Computed values

| compound | method | volume per atom [Å³ per atom] | lab value |
|---|---|---|---|
| melilite-type Gd2Be2GeO7 | r2SCAN | 11 | volume 11.29 Å³/atom (diffraction) |